Compound; Space group; Case; Theory; Remark; Result; observed
zirconium ruthenium germanide (ZrRu₂Ge); No. 225; fixed TiRu₂Ge cell; TM; -; theoretical smallest direct gap 0.316 eV; -
CuInGeS4; I-4; +1% biaxial strain in the (100) plane; PBEsol; without LO-TO splitting; highest zone-center phonon frequency 372 cm-1; -
tetragonal HfO₂; -; -; r2SCAN; -; "shear modulus (Hill average) 69.20 GPa; Young's modulus (Hill average) 186.7 GPa; elastic constant C11 407.7 GPa; elastic constant C12 252.8 GPa; elastic constant C13 68.88 GPa; elastic constant C33 328.4 GPa"; HfO2 (P21/c): shear modulus = 109.2 GPa (powder, sonic resonance at room temperature), Young's modulus = 283.6 GPa (powder, sonic resonance at room temperature)
Ge₃Si₇; No. 160; -; GFN1-xTB (tight binding); -; bulk modulus 80 GPa; -
TiTe3; P21/m; -; rVV10; -; bulk modulus 36 GPa; -
Ba2CuAl2; R-3m; -; r2SCAN; -; "density of states within about 0.2 eV of the Fermi level 0.844 states/eV per atom; Drude plasma energy (mean over directions) 3.319 eV; Drude plasma energy (in the basal plane) 3.704 eV; Drude plasma energy (along c) 2.367 eV; resistivity times mean free path, ρλ (mean over directions) 20.40 10⁻¹⁶ Ω m²; resistivity times mean free path, ρλ (in the basal plane) 17.34 10⁻¹⁶ Ω m²"; -
Pb2AlTaO6; Pmm2; -; HSE06; -; theoretical band gap 2.51 eV; -
intermetallic ZrPtPdIn; No. 216; -; r2SCAN; -; volume 17.9 Å³/atom; -